First-principles data

Task: estimate the DFT (PBEsol) result for ScCu2InO4 (C2/m, No. 12) (under uniaxial strain of -1.5% in the [001] direction) (remark: doubtful).
Answer: m_h* (harmonic average over directions) 2.951 m₀

Task: estimate the DFT (LDA) result for Mg14CuFeO16 (P4/mmm, No. 123).
Answer: average volume per atom 9.0 Å3/atom

Task: estimate the DFT (LDA) result for W4SSe7 (P3m1, No. 156) (biaxial ε_∥ = +2.4%, (0001) plane).
Answer: m_h* (harmonic average over directions) 0.892 m₀

Task: estimate the DFT (PBE) result for Au2In3Sb (R3m, No. 160) (biaxial ε_∥ = +1%, (0001) plane).
Answer: average volume per atom 25.7 Å3/atom

Task: estimate the HSE06@PBE result for PbCd2ZnSe4 (P3m1, No. 156).
Answer: calculated min. direct gap 1.684 eV

Task: estimate the DFT (PBEsol) result for MnV2O6 (C2/m).
Answer: mean distance d_avg of the 6 nearest atoms from the Mn site 2.087 angstrom

Q: What does DFT (PBE) give for InGa2N3 (P3m1, No. 156)?
A: The length of lattice vector a is 3.335 angstrom, the c is 16.41 angstrom, the crystal density is 6.225 g/cm3 and the mean distance to the closest neighbouring atom is 2.005 angstrom.

Task: estimate the r2SCAN+D3(BJ) result for SnI4 (P-43m, No. 215).
Answer: calculated min. direct gap 1.303 eV
In the lab, SnI4 (Pa-3) shows an optical gap of 2.6 eV (film, UV-vis absorption).